We ran BLYP on SnAl4SiSe2 (I-4) (remark: doubtful: it includes the strain energy of another functional's geometry) and found that its ΔH_f is -0.46 eV atom⁻¹.
We ran DFT-r2SCAN on substitutional Cl on the O site (ClO) in Zr3HfO (R-3m) (1 in every 7 substituted) and found that its DOS within ~0.4 eV of E_F is 0.731 states/eV per atom.
We ran AM05 on BiVLu2O8 (I-4) (remark: doubtful: it includes the strain energy of another functional's geometry) and found that its enthalpy of mixing ΔH_mix from the I41/a end members LuVO4 and LuBiO4 is 36.50 meV atom⁻¹.
We ran TM on A15 Ti3Ir (Pm-3n) and found that its DOS within ~0.4 eV of E_F is 1.315 states/eV per atom.
We ran DFT-r2SCAN on a (110) slab of Ag2Ta3 (around 7 Å in thickness) and found that its electron work function is 4.60 eV.
When Mg4Ca3 (P63/m) is calculated with DFT-PBEsol, the ΔH_f is -0.03 eV atom⁻¹.
We ran SCAN+rVV10 on VRb2Cl5Br (I4mm) and found that its DOS within ~0.4 eV of E_F is 0.320 states/eV per atom, its electron spin polarization in an energy window around E_F is 99.30 % and its largest atomic spin magnetic moment is 1.107 μB.
We ran BLYP on a neutral O vacancy (VO) (next to 2 Ir) in Ir2Lu2O7 (Fd-3m) (44 atoms per supercell) and found that its DOS within ~0.4 eV of E_F is 0.501 states/eV per atom.
When TiMn2Se4 (Cm) is calculated with DFT-PBEsol, the cell volume per atom is 17.9 Å³ per atom.
When Bi substituting for Sb (4-fold site) in Ba2Cu4GeSb3 (C222) (1 in 9) is calculated with r²SCAN+SOC, the DOS within ~0.4 eV of E_F is 0.342 states/eV per atom.
When a neutral N interstitial in MgHfPtZn (F-43m) (32-atom cell) is calculated with DFT-HSE06, the DOS within ~0.4 eV of E_F is 0.276 states/eV per atom.
We ran DFT-r2SCAN on Ni substituting for Hg in HgTe (F-43m) (1 in 16) and found that its a-axis length is 6.519 Å, its mean dopant–neighbour distance over the 4 closest atoms is 2.537 Å and its ΔV_atom/V_atom is -2.437 %.
We ran DFT-r2SCAN on a neutral F vacancy (VF) (7-fold site) in Pb7F12Cl2 (P-6) (42 atoms per supercell) and found that its total spin magnetic moment of the cell is 1 μB and its largest atomic spin magnetic moment is 0.116 μB.
We ran DFT-PBEsol on AgK2Rb3Sb2 (R-3m) (remark: without LO-TO splitting) and found that its ω_max(Γ) is 185 cm⁻¹.
We ran DFT-PBEsol on P substituting for S (5-fold site) in CaScCuS3 (Cmcm) (1 in 18) and found that its computed largest E_g near the Fermi energy is 0.679 eV and its computed ε(lowest unoccupied) − ε(highest occupied) is 0.000 eV.
We ran HSEsol on a V3Ti(001) slab (Cmcm) (thickness t = 6.3 Å) and found that its DOS within ~0.2 eV of E_F is 0.764 states/eV per atom.
When Cr4Rh4Ni5 (I4/m) is calculated with DFT-r2SCAN, the DOS within ~0.4 eV of E_F is 1.196 states/eV per atom.
We ran DFT (LDA) on a neutral As self-interstitial (As_i) in half-Heusler lithium zinc arsenide (F-43m) (48 atoms per supercell) (remark: doubtful: the moment doesn't fit the electron count, so bands are partly filled on this k-mesh) and found that its total spin magnetic moment of the cell is 0.860 μB and its largest atomic spin magnetic moment is 0.229 μB.
We ran MACE-MPA-0 (machine-learned potential) on As substituting for Ge in chalcopyrite CdGeP2 (I-42d) (1 in 8) and found that its substitutional energy is 0.75 eV.
When Pt2YGe (P63/mmc) is calculated with r²SCAN+rVV10, the DOS within ~0.4 eV of E_F is 0.360 states/eV per atom.
We ran WC on a SnAuSbTe3(010) slab (P21/m) (thickness t = 8.6 Å) (remark: doubtful: it includes the strain energy of another functional's geometry) and found that its surface formation energy is 0.29 J/m2.
When an InPtRhHf(100) slab (I-4m2) (thickness t = 6.3 Å) is calculated with DFT-PBEsol, the DOS within ~0.2 eV of E_F is 0.807 states/eV per atom.
When In7P3As3Sb (Imm2) is calculated with r²SCAN0, the computed largest E_g near the Fermi energy is 1.218 eV and the computed ε(lowest unoccupied) − ε(highest occupied) is 1.218 eV.
When substitutional Zn on the In site (ZnIn) (site 1 of 4) in Al3In4As6Sb (Cm) (1 in every 12 substituted) is calculated with optB88-vdW (remark: doubtful: it includes the strain energy of another functional's geometry), the substitutional energy is 0.39 eV.
We ran EAM (force field) on an AlCu2Pt(100) slab (I-4m2) (thickness t = 5.6 Å) and found that its surface formation energy is 1.81 J/m2.
We ran DFT-HSE06 on a neutral Zn vacancy (VZn) in ZnCu7 (Fm-3m) (32-atom simulation cell, Cu-rich chemical potentials) (remark: doubtful: it includes the strain energy of another functional's geometry) and found that its formation enthalpy is 0.98 eV.
When dilithium peroxide (LiO) (C2/m) is calculated with DFT-PBEsol, the computed energy gap is 2.60 eV. In the lab, LiO (P63/mmc) shows an optical gap of 3.0 eV (powder, 295 K, UV/Vis diffuse reflectance).
We ran DFT-HSE06 on the (100) surface of La3Zn2Ga (Cmmm) (7.8 Å film) (remark: doubtful: it includes the strain energy of another functional's geometry) and found that its surface formation energy is 0.83 J/m2.
When substitutional Pt on the Te site (PtTe) (3-fold site) in rhombohedral diarsenic tritelluride (1 in every 21 substituted) is calculated with DFT-HSE06, the computed largest E_g near the Fermi energy is 0.418 eV and the computed ε(lowest unoccupied) − ε(highest occupied) is 0.418 eV. As measured, undoped As2Te3 (alpha, monoclinic, C2/m) has a band gap of 0.46 eV.
When AlCuNi2 (I-4m2) is calculated with EAM (force field), the lowest optical-branch frequency at the BZ center (negative for an imaginary mode) is 169.5 cm⁻¹.
We ran MACE-MPA-0 (machine-learned potential) on a neutral Si vacancy (VSi) (site 1 of 2) in Sn3Si2 (Imma) (30-atom simulation cell, Sn-rich chemical potentials) (remark: doubtful: a label or description may not fit the structure that was computed) and found that its formation enthalpy is 0.42 eV.
When zinc monoxide (ZnO) is calculated with r²SCAN+SOC, the cell volume per atom is 11.8 Å³ per atom. In experiments on it, the volume is 11.80 Å³/atom (diffraction).